DFT results

| Compound | Symmetry | Case | measured | Method | Remark | Result |
|---|---|---|---|---|---|---|
| CdZn2SeTe2(100) surface | I-4m2 | 6.4 Å thick layer | - | PBEsol+D3 | - | γ_surf 0.5 J/m2 |
| YRhPO | P4/nmm | (100) surface, 7.8 Å film | - | r2SCAN+rVV10 | doubtful: it includes the strain energy of another functional's geometry | γ_surf 1.5 J/m2 |
| BaAuO2(110) surface | C2/m | 8.8 Å thick layer | - | DFT-PBEsol | - | vacuum work function 5.0 eV |
| Ba2Ga7Sn | C222 | - | - | DFT (r2SCAN) | - | a 6.606 Å; cell length b 6.628 Å; lattice parameter c 10.75 Å |
| K2S3 | Cmc21 | - | volume = 27.08 Å³/atom (diffraction) | PET-OMAD-S (machine-learned potential) | - | mean atomic volume 26 Å³ per atom |
| MgCd3Zn2O6 | Cm | neutral H interstitial (H_i), 24 atoms per supercell | - | hybrid DFT (HSE06) | - | calculated largest energy gap near the Fermi level 1.253 eV; calculated highest occupied to lowest unoccupied eigenvalue gap 0.000 eV |
| Hg | P63/mmc | substitutional Cd (CdHg) (site 1 of 2), dopant: Cd, 2.78% | - | BEEF-vdW | - | calculated highest occupied to lowest unoccupied eigenvalue gap 0.000 eV |
| ZnGaAsS | R3m | (11-20) surface, 17.6 Å film | - | DFT-PBEsol | - | E_vac − E_VBM 5.2 eV |
| spinel ZnGa2O4 | - | substitutional Re impurity at the Zn site (ReZn), sublattice concentration 1/4 | - | DFT (r2SCAN) | - | calculated largest energy gap near the Fermi level 3.014 eV; calculated highest occupied to lowest unoccupied eigenvalue gap 0.000 eV |
| K2NiF4-type Sr2VO4 | - | - | Sr2VO4 (I4/mmm): band gap = 0.2 eV (film, optical conductivity) | hybrid DFT (HSE06) | - | calculated band gap Eg 0.0 eV |
| Y3Ni(100) surface | Pnma | 10.2 Å thick layer | - | DFT-PBEsol | - | γ_surf 1.2 J/m2 |
| Ti2Sn3Se10 | P-1 | - | - | HSEsol | - | near-Fermi-level density of states (DOS, window half-width ≈ 0.4 eV) 0.231 states/eV per atom |
| Pt2PdAl | Fmmm | neutral Al-on-Pt antisite (12-fold site), 32-atom cell, from the pure elements | - | DFT-PBEsol | - | E_f -1.2 eV |
| Ti2Ni2Cu2InAl | P-4m2 | neutral Cu-on-Ti antisite (CuTi) (14-fold site), 32 atoms per supercell | - | DFT (r2SCAN) | - | mean outward displacement of first-shell atoms from the defect site 0.009 Å; largest displacement of a host atom 0.088 Å |
| Zr6VGa2(10-10) surface | P-62m | 13.0 Å thick layer | - | hybrid DFT (HSE06) | - | near-Fermi-level density of states (DOS, window half-width ≈ 0.2 eV) 0.746 states/eV per atom |
| ScCu5 | P6/mmm | substitutional Pd impurity at the Cu site (PdCu) (6-fold site), dopant: Pd, 6.67% | - | DFT-PBEsol | - | near-Fermi-level density of states (DOS, window half-width ≈ 0.4 eV) 0.544 states/eV per atom |